The (100) surface plane of monoclinic barium calcium copper oxide (BaCaCuO₃) (space group C2/m) (12.4 Å thick film) was studied in PBEsol, where its DOS near E_F (about ±0.2 eV) equals 0.113 states/eV per atom.

monoclinic zinc sulfide (space group Cm) was studied in HSE06, where its atomic volume equals 20 Å³/atom. Experiment gives ZnS (4-layer polytype, P63mc) a volume of 19.81 Å³/atom (diffraction).

Within PBEsol, cubic Co-Mg compound CoMg₄ (space group Pm3̄m) is found to have a bulk modulus of 44 GPa.

The (100) surface plane of tetragonal thallium zinc fluoride (Tl₂ZnF₄) (space group I4/mmm) (4.1 Å thick film) was studied in LDA, where its valence band maximum below the vacuum level equals 6.7 eV.

The V_Hf⁰ defect in trigonal hafnium zirconium titanium telluride (HfZrTiTe₆) (space group P3m1) (36-site supercell, all Δμ = 0 relative to the elemental phases) was studied in rVV10, where its formation energy E_f equals 3.9 eV.

Within r2SCAN+SOC, the (100) surface plane of tetragonal Sr-Cu-In compound SrCuIn₃ (space group I4mm) (9.0 Å thick film) is found to have a WF of 3.6 eV.

The (0001) surface plane of rhombohedral Fe-Co compound Fe₂Co₃ (space group R3̄m) (8.1 Å thick film) was studied in r2SCAN, where its net magnetic moment μ equals 2.3 μB/atom.

The (100) surface of V7Pt (space group I4/mmm) (6.3 Å film) was studied in MACE-MPA-0 (machine-learned potential), where its surface energy σ equals 2.4 J/m^2.

Within r2SCAN+SOC, the (110) surface of La2NSeF (space group C2/m) (3.8 Å film) (remark: doubtful: it includes the strain energy of another functional's geometry) is found to have a surface energy σ of 0.9 J/m^2.

The V_S⁰ defect (site 3 of 4) in monoclinic Sn₄S₄Se₃Te (space group Pm) (24-site supercell, all Δμ = 0 relative to the elemental phases) was studied in PET-MAD-S 1.6 (machine-learned potential) (remark: doubtful: it includes the strain energy of another functional's geometry), where its formation energy E_f equals 1.5 eV.

Within N12, rhombohedral cobalt aluminum silicide (Co₄Al₃Si) (space group R3) is found to have a calculated bandgap of 0.0 eV.

Within LDA, the (112̄0) surface plane of hexagonal strontium gold phosphide (SrAuP) (space group P6̄m2) (8.6 Å thick film) (remark: doubtful: it includes the strain energy of another functional's geometry) is found to have a surface energy σ of 1.1 J/m^2.

The Si_As defect (site 4 of 4) in orthorhombic indium gallium arsenide (InGa₆As₇) (space group Imm2) (1-in-14 replacement) was studied in PBEsol, where its ΔE_sub equals 1.2 eV.

Within SCAN+rVV10, the (112̄0) surface plane of trigonal Al₄PAs₃ (space group P3m1) (7.9 Å thick film) is found to have an electron affinity χ of 3.8 eV.

Lu substituting for Y in Y2ScGa9 (space group P4/mmm) (1 in 4) was studied in PBEsol+SOC, where its DOS near E_F (about ±0.4 eV) equals 0.369 states/eV per atom.

trigonal Rh-In compound Rh₂In₃ (space group P3̄m1) was studied in WC, where its DOS near E_F (about ±0.2 eV) equals 0.652 states/eV per atom.